Computed values

According to LDA, a Sn2CGe(11-20) slab [P3m1] (3.9 Å thick) has a specific surface energy of 0.61 J/m².
According to PBE, the (10-10) surface of Mg2ZnO3 [P-3m1] (10.4 Å film) has an ionisation energy of 3.76 eV.
At the SevenNet-0 (machine-learned potential) level, an In2GaP2As(11-20) slab [P3m1] (8.2 Å thick) shows a specific surface energy of 0.47 J/m².
At the EAM (force field) level, Co9Cu [Amm2] shows an arithmetic mean of the Voigt and Reuss shear moduli of 66.01 GPa, a Young's modulus (Voigt–Reuss–Hill average) of 176.7 GPa, a ν_H of 0.338, a longitudinal wave velocity of the polycrystalline aggregate of 5.535 km/s, an isotropic aggregate V_S of 2.737 km/s and an elastic Debye temperature θ_D of 408.9 K.
At the PET-MAD-S 1.6 (machine-learned potential) level, the (010) surface of Al4P3As [Cm] (3.9 Å film) shows a specific surface energy of 0.75 J/m².
According to r²SCAN, Si8GeC5Sn2 [P3m1] (remark: doubtful: the cell and its end members may not have kept one structure) has a ΔE_mix vs. P3m1 Si4Ge3Sn and P3m1 Si4C3Sn of 17.68 meV atom⁻¹.
According to r²SCAN, a CoPt(11-20) slab [R-3m] (5.3 Å thick) has a D(E) averaged from about 0.2 eV below to about 0.2 eV above E_F of 0.942 states/eV per atom, a near-E_F spin polarization of -69.80 % and a highest spin moment of any atom of 2.173 μ_B.
At the PBE+D3(BJ) level, a 2D sheet of BiSb3Se3Te3 [Pm] (1 monolayer) shows a mean nearest-neighbour distance of 2.927 angstrom, a vertical height h between the lowest and highest atoms of 7.356 angstrom, a unit-cell parameter a of 4.149 angstrom and a lattice parameter b of 7.178 angstrom.
According to r2SCAN+rVV10, a Hg3Zn2CdS3Se3(10-10) slab [P31m] (12.4 Å thick) (remark: doubtful: it includes the strain energy of another functional's geometry) has a specific surface energy of 0.39 J/m².
Experiment gives the (110) surface of GaP (F-43m) a surface energy of 1.9 J/m² (zinc-blende, (110) face). At the PBE+D3(BJ) level, a zinc-blende GaP(110) slab [F-43m] (17.3 Å thick) (remark: doubtful: it includes the strain energy of another functional's geometry) shows a specific surface energy of 1.04 J/m².
At the PBEsol level, the (110) surface of Mn2CdSi [P4/mmm] (3.9 Å film) shows a work function of 4.36 eV.
In the lab, BN (hexagonal (h-BN), P63/mmc) shows a smallest direct gap of 6.4 eV (film, 300 K, photocurrent spectroscopy). According to HSE06, a 2D sheet of BN [P-6m2] (2 monolayers) has a calculated smallest valence-to-conduction band gap at the same k-point of 5.900 eV.